DFT results

crystal; space group; system; measured; method; result
CaLaVO4; Aem2; -; -; PBE+U; "lattice constant a 5.692 Å; lattice constant b 5.489 Å; lattice constant c 12.11 Å"
Pb2SbTaO6; Amm2; -; -; PBEsol; "lattice constant a 8.122 Å; lattice constant b 6.210 Å; lattice constant c 6.084 Å; density 8.800 g/cm³; mean distance to the nearest neighbour 2.055 Å"
CaMn4O8; R-3m; ε_biax = +1% in the (0001) plane; -; PBEsol; "lattice constant a 5.666 Å; lattice constant c 16.53 Å; density 4.202 g/cm³; mean distance to the nearest neighbour 1.951 Å; shortest distance from O to its first shell of neighbours 1.902 Å; longest distance from O to its first shell of neighbours 1.943 Å"
In3GaP4; P-43m; -; -; PBE; "lattice constant a 5.844 Å; density 4.476 g/cm³; mean distance to the nearest neighbour 2.477 Å; shortest distance from In to its first shell of neighbours 2.569 Å; longest distance from In to its first shell of neighbours 2.569 Å"
TiSiO4; P2; -; -; PBEsol; "lattice constant a 5.824 Å; lattice constant b 5.331 Å; lattice constant c 9.243 Å; density 2.429 g/cm³; mean distance to the nearest neighbour 1.676 Å; β of the conventional cell 90.03 °"
SmLa; R-3m; -0.75% uniaxial strain along [1-100]; -; PBE; "lattice constant a 3.714 Å; lattice constant c 18.47 Å; density 6.499 g/cm³; mean distance to the nearest neighbour 3.714 Å; shortest distance from Sm to its first shell of neighbours 3.714 Å; longest distance from Sm to its first shell of neighbours 3.758 Å"
W3MoC4; Imm2; -1.5% strain applied along the [100] axis; -; PBEsol; "lattice constant a 2.855 Å; lattice constant b 11.31 Å; lattice constant c 5.039 Å; density 14.20 g/cm³; mean distance to the nearest neighbour 2.179 Å; shortest distance from C to its first shell of neighbours 2.178 Å"
ZrVN2; R-3m; under 6 GPa pressure; -; r²SCAN; "lattice constant a 3.098 Å; lattice constant c 14.67 Å; density 6.953 g/cm³; mean distance to the nearest neighbour 2.143 Å; shortest distance from V to its first shell of neighbours 2.118 Å; longest distance from V to its first shell of neighbours 2.118 Å"
Nb5MoC3B3; P3m1; under 7.5 GPa pressure; -; r²SCAN; "lattice constant a 3.234 Å; lattice constant c 14.93 Å; density 7.724 g/cm³; mean distance to the nearest neighbour 2.192 Å; longest distance from B to its first shell of neighbours 2.625 Å; change in volume -2.588 %"
BaSrTi2O6 (BST50); Cm; ε_biax = -2% in the (001) plane; -; PBEsol; "lattice constant a 5.467 Å; lattice constant b 5.458 Å; lattice constant c 8.095 Å; density 5.729 g/cm³; mean distance to the nearest neighbour 2.050 Å; shortest distance from Sr to its first shell of neighbours 2.656 Å"
HfNi5; F-43m; -; a = 6.69 Å (fcc); PBE; "lattice constant a 6.676 Å; density 10.54 g/cm³; mean distance to the nearest neighbour 2.485 Å; shortest distance from Ni to its first shell of neighbours 2.344 Å; longest distance from Ni to its first shell of neighbours 2.891 Å"
SnSb2Te4; R-3m; ε_biax = -1.6% in the (0001) plane; "unstrained SnSb2Te4 (R-3m): a = 4.296, c = 41.542 Å (powder X-ray diffraction at room temperature); unstrained SnSb2Te4 (trigonal, R-3m): density = 6.493 g/cm³ (calculated from lattice parameters)"; rev-vdW-DF2; "lattice constant a 4.296 Å; lattice constant c 42.28 Å; density 6.433 g/cm³; mean distance to the nearest neighbour 3.067 Å; shortest distance from Te to its first shell of neighbours 3.013 Å; longest distance from Te to its first shell of neighbours 3.189 Å"